Computed values

S2Se2TaW (P3m1), neutral Ta vacancy (VTa), cell size N_atoms = 24 by r2SCAN+D3(BJ) → mean outward shift of the defect site's first shell of neighbours 0.045 Å, largest shift of a host atom 0.160 Å
AlAs4Ga3 (P3m1), neutral As vacancy (VAs) (site 4 of 4), 32-atom cell, μi = μi(pure element) by rSCAN (remark: doubtful: it includes the strain energy of another functional's geometry) → formation energy 3.50 eV
Sn3Se2Te (Immm), (100) surface, 8.7 Å film by DFT-PBE → ionization potential 4.35 eV
SSbScTe2 (R3m), 2D sheet, 2L by PBE+D3(BJ) (remark: doubtful) → work function 3.15 eV
SSeW (R3m), 2D sheet, 2L by optB86b-vdW → theoretical smallest direct gap 1.275 eV [experimental value: SSeW (alloy, P63/mmc): optical gap 1.77 eV (1 layer, micro-photoluminescence peak)]
Co4GeSi3 (R3), neutral Co antisite on the Ge site (CoGe), cell size N_atoms = 32 by DFT-PBEsol → mean outward shift of the defect site's first shell of neighbours -0.027 Å, largest shift of a host atom 0.090 Å
RuSi3W2Zr3, (010)-oriented film, approximately 12 Å in thickness, {10-10}-oriented with respect to the parent hexagonal axes by revPBE → density of states within about 0.2 eV of the Fermi level 0.752 states/eV per atom
CGeSi2(11-20) surface (P3m1), t_film = 3.5 Å by DFT (LDA) → work function 4.62 eV
PtFeCo6 (Fm-3m) by DFT-PBE → density of states within about 0.4 eV of the Fermi level 1.024 states/eV per atom, spin polarisation near the Fermi level -62.18 %, largest spin moment on one atom 2.886 μB
HfO4Zr (P-4m2) by DFT (LDA) → lattice constant a 3.545 Å, lattice constant c 5.095 Å
GeSi7 (R3), Ga at the Ge position (GaGe), 1/4 substitution by MACE-MPA-0 (machine-learned potential) → substitution energy 0.14 eV
N3TiVZr (P3m1) by DFT-PBEsol → theoretical band gap 0.00 eV
GeO4Si(001) surface (P21), t_film = 21.1 Å by PET-OMat-S (machine-learned potential) → surface energy 1.41 J/m2
PbTe (P63/mmc) by DFT-PBEsol → volume 33.7 Å³/atom [experimental value: PbTe (Fm-3m): volume 33.61 Å³/atom (298 K, diffraction)]
Mo (Im-3m), (110) surface, 8.9 Å film by DFT-PBE → surface energy 2.89 J/m2 [experimental value: Mo (Im-3m): mean surface energy 1.96 J/m² (at melting point)]
B1 CTi by DFT-PBE → volume 10.1 Å³/atom [experimental value: volume 10.13 Å³/atom (diffraction)]
In, (111)-oriented film, thickness of about 8 Å, with substitution of the outermost In by Nb by DFT-PBE → work function 3.98 eV
GaInO3 (R-3), (10-11) surface, 8.6 Å film by DFT-PBEsol → electron affinity 5.24 eV
Pb3Se2Te (P-3m1), Bi at the Te position (BiTe), biaxially strained by -1.5% in the (0001) plane ({111} in cubic notation), substituted fraction 1/4 by DFT-PBEsol → lattice constant a 4.324 Å, lattice constant c 10.95 Å, mean distance from the doped site to its 6 nearest neighbours 3.156 Å, change in volume per atom -0.062 %
Al3N8V3 (P-6), C at the N position (C(N)) (next to 3 V), dopant: C, 12.5% by DFT (r2SCAN) (remark: doubtful: the average over energy may be far from the value at the Fermi level itself, and can even change the other way) → density of states within about 0.4 eV of the Fermi level 0.104 states/eV per atom
AlInNSb (P3m1) by DFT-PBE → density of states within about 0.4 eV of the Fermi level 0.228 states/eV per atom
zinc-blende CTa by DFT (r2SCAN) (remark: doubtful: it includes the strain energy of another functional's geometry) → formation energy -0.26 eV/atom [experimental value: CTa (Fm-3m): formation enthalpy -143.6 kJ/mol (298 K)]
PbSeSnTe(11-20) surface (R3m), t_film = 4.4 Å by CHGNet 0.3.0 (machine-learned potential) → surface energy 0.11 J/m2
Pd (Fm-3m), (001) surface, 3.9 Å film by DFT-PBE → work function 5.06 eV [experimental value: Pd (Fm-3m): work function 5.22 eV (polycrystal, photoelectric effect)]